Simulation summary

formula	symmetry	system	functional	volume per atom [Å^3/atom]	experiment
delafossite copper(I) gallium oxide	R-3m	+1.5% strain applied along the [11-20] axis	DFT (PBEsol)	11.0	unstrained CuGaO2 (R-3m): volume 11.32 Å³/atom (diffraction)
La3Li2Ga2	C2/m	-	DFT (PBEsol)	24.3	-
K2BaMnV2O8	P-3m1	biaxial ε∥ = -1%, (11-20) plane	r2SCAN meta-GGA	14.6	unstrained K2BaMnV2O8 (P-3m1): volume 15.02 Å³/atom (293 K, diffraction)
chalcopyrite copper aluminium disulphide	-	biaxial ε∥ = +1%, (110) plane	DFT (PBEsol)	18.3	unstrained CuAlS2 (I-42d): volume 18.57 Å³/atom (diffraction)
C20H20AsF6O4S12	P-1	pressurized to 2 GPa	HSE06+D3(BJ)	10.6	C20H20AsF6O4S12 (P-1) at ambient pressure: volume 12.47 Å³/atom (293 K, diffraction)
KPtO6I	P312	-	TM	15.5	-
Sr2Al2Se5	Ima2	-	PET-OMAD-S (machine-learned potential)	25.9	-
InAl3SbAs3	P3m1	biaxial ε∥ = +2%, (0001) plane	HSE06 hybrid DFT	26.5	-
Au9In4	P-43m	-	PET-OMat-S (machine-learned potential)	19.5	volume 18.34 Å³/atom (diffraction)
Sc5Ag4Li	P4/mmm	-	r2SCAN meta-GGA	20.1	-
C12H12S4	P2_1/c	pressurized to 1 GPa	DFT-LDA	8.8	C12H12S4 (P21/c) at ambient pressure: volume 10.66 Å³/atom (296 K, diffraction)
ordered In0.6Ga0.4As	C2	-	r2SCAN meta-GGA	26.0	-
Cd4SnSe5	I4/mmm	+0.75% strain applied along the [110] axis	DFT (PBEsol)	23.2	-
RhZn7	Fm-3m	-	MACE-MPA-0 (machine-learned potential)	14.4	-
Na2BaSiSe4	I-42m	-	HSE06 hybrid DFT	28.2	-
CaCdC2O6	R-3	-	rVV10	12.1	-
BaMg2LaFe	Imma	Imma-type ordering	r2SCAN meta-GGA	28.1	-
InSbSeTe2	R3m	pressurized to 2 GPa	r²SCAN+D3(BJ)	28.5	-
Co2GaGe	Fm-3m	+1.5% strain applied along the [111] axis	DFT (PBEsol)	11.7	-
zinc-blende SrO	F-43m	-	r2SCAN meta-GGA	21.9	SrO (Fm-3m): volume 17.19 Å³/atom (298 K, diffraction)
Ni3AgSb2Bi	Cm	+1.5% strain applied along the [001] axis	r2SCAN meta-GGA	18.3	-
ScMnCl5	C2/c	-	HSE06 hybrid DFT	29.2	-
K2Ge2F4ICl	Pm	-	SCAN	25.1	-
Ni2AgCu4	Imm2	-	vdW-DF3-opt2	12.0	-